Calculated properties

Crystal; Space group; System; observed; Theory; Remark; Result
alpha-VIr; Cmmm; -0.5% uniaxial strain along [100]; -; PBEsol; without LO-TO splitting; highest-frequency Γ mode without LO–TO splitting 340 cm⁻¹
L12 ZrPt3; Pm-3m; -; -; WC+SOC; -; "electronic density of states near the Fermi level (within about 0.2 eV) 0.184 states/eV per atom; mean Fermi speed 3.450 10⁵ m/s"
ordered Mg₀.₅Cd₀.₅S₀.₅Se₀.₅; Pmm2; +1.6% biaxial strain parallel to (010), zero out-of-plane strain; -; r2SCAN; -; "mean nearest-neighbour distance 2.541 angstrom; shortest Mg–X distance (X in the first shell) 2.497 angstrom; d_max from Mg to its first coordination shell 2.584 angstrom"
FH₃K₄; I4/mmm; P = 6 GPa; -; r2SCAN; -; relative change in volume ΔV/V_0 -19.22 %
rocksalt InN; -; under uniaxial strain of -3% in the [110] direction; InN (F-43m): highest zone-centre phonon 457 cm⁻¹ (film, Raman scattering); SevenNet-l3i5 (machine-learned potential); without LO-TO splitting; highest-frequency Γ mode without LO–TO splitting 315 cm⁻¹
SSr₃Te₂; P3̄m1; lattice parameters set to Ba₃STe₂ values; -; GLLB-SC; -; calculated lowest direct band-gap energy E_dir 4.103 eV
Se₂Sn; Fd3̄m; -; Se2Sn (1T layered hexagonal (trigonal), P-3m1): band gap 1.0 eV (optical absorption); HSE06; -; calculated energy band gap 1.10 eV
Sc₂SeTe₂; Cc; -; -; PET-OMAD-S (machine-learned potential); -; incompressibility 55 GPa
Fe₇Ga; Fm3̄m; -; -; PBEsol; doubtful: the cell isn't fully relaxed; volume per atom 10.9 A^3/atom
CrNZr₂; R3̄m; -; -; PBEsol; -; volume per atom 15.0 A^3/atom
ordered Mg₀.₄Hg₀.₆Te; I4̄m2; -; -; PBEsol; -; incompressibility 39 GPa
HfPd2Ag; P4/mmm; -; -; TM; -; calculated energy band gap 0.00 eV
BaAu2Sn2; I4/mmm; +1.5% shear strain between [110] and [001]; -; r2SCAN; -; "electronic density of states near the Fermi level (within about 0.2 eV) 0.428 states/eV per atom; E(ε) − E(0) 0.513 meV per atom; shear stress σ_s 0.434 GPa"
Cu₂TeY₂; P6̄m2; -; -; HSEsol; -; calculated energy band gap 0.00 eV
ordered GaTe₀.₅Se₀.₅; R3m; -; -; HSE06+D3; -; "unit cell dimension a 3.933 angstrom; c-axis length 25.51 angstrom; density 5.046 g/cc; mean nearest-neighbour distance 2.510 angstrom; shortest Se–X distance (X in the first shell) 2.515 angstrom; d_max from Se to its first coordination shell 2.515 angstrom"
BHf₂Ni₂Rh₃Ti; Amm2; -; -; r2SCAN; -; "density 11.38 g/cc; mean nearest-neighbour distance 2.398 angstrom; unit cell dimension a 3.019 angstrom; b 11.86 angstrom; c-axis length 6.863 angstrom; mean separation ⟨d⟩ between hafnium and its 13 closest neighbors 2.802 angstrom"
Br₂Cl₄Cs₂Ti; C2/m; -; -; PET-OMAD-S (machine-learned potential); -; wavenumber of the lowest-lying optical phonon at the Brillouin zone centre (negative if imaginary) 37.71 cm⁻¹
AlIrTiZn; F4̄3m; under uniaxial strain of -3% in the [111] direction; -; MS0; -; "E(ε) − E(0) 14.31 meV per atom; axial stress under uniaxial loading (tensile positive) -10.32 GPa"
Ca₃Se₂Te; P3̄m1; -; -; PBEsol; -; volume per atom 27.2 A^3/atom
CdHg₅Se₂Te₄; Cm; -; -; Stillinger-Weber (force field); -; "G_VRH 16.70 GPa; isotropic Young's modulus in the Voigt–Reuss–Hill (VRH) scheme 44.61 GPa; polycrystalline Poisson's ratio ν (Hill average) 0.336; polycrystalline longitudinal sound velocity 2.947 km s⁻¹; polycrystalline transverse sound velocity 1.465 km s⁻¹; Debye temperature from elastic constants 154.6 K"
Al₂GaP₃; I4̄m2; (001) in-plane biaxial strain of +1%; -; PBEsol+D3(BJ); -; volume per atom 20.3 A^3/atom
KMgSb; P4/nmm; -; -; r2SCAN; -; E_form -0.74 eV per atom
MgO₃Si; Ibam; strained +2.25% in shear between [001] and [010]; unstrained MgO3Si (enstatite, Pbca): band gap 8.8 eV (300 K, normal-incidence specular reflectance); HSE06; -; calculated energy band gap 6.13 eV
CdAs2; I4122; -0.8% uniaxial strain along [110]; -; PET-OMat-S (machine-learned potential); -; "E(ε) − E(0) 0.245 meV per atom; axial stress under uniaxial loading (tensile positive) -0.366 GPa"
pyrite-type P₂Pt; Pa3̄; -; -; PET-OMAD-S (machine-learned potential); -; "polycrystalline longitudinal sound velocity 5.726 km s⁻¹; polycrystalline transverse sound velocity 3.270 km s⁻¹; Debye temperature from elastic constants 434.9 K"
Lu₂RhZr; P4/mmm; -; -; r2SCAN; -; volume per atom 22.3 A^3/atom
Au₂CuPd₂Sn; R3m; -; -; HSE06; -; E_form -0.19 eV per atom
BaGaSiF; P4/nmm; -; -; PBEsol; -; volume per atom 21.0 A^3/atom
FeNb₂V₃; R3̄m; (0001) in-plane biaxial strain of -3%; -; r2SCAN; -; strain perpendicular to the (0001) plane 3.293 %
Au₃Pd₂; I4/mmm; -; -; mBEEF; doubtful; electronic density of states near the Fermi level (within about 0.2 eV) 0.467 states/eV per atom
CaLaPt₄; Immm; -; -; LDA (VWN); -; electronic density of states near the Fermi level (within about 0.2 eV) 0.819 states/eV per atom
CdCu₂SSe₃Si; Cm; under uniaxial strain of -1.6% in the [100] direction; -; PBE0; without LO-TO splitting; highest-frequency Γ mode without LO–TO splitting 485 cm⁻¹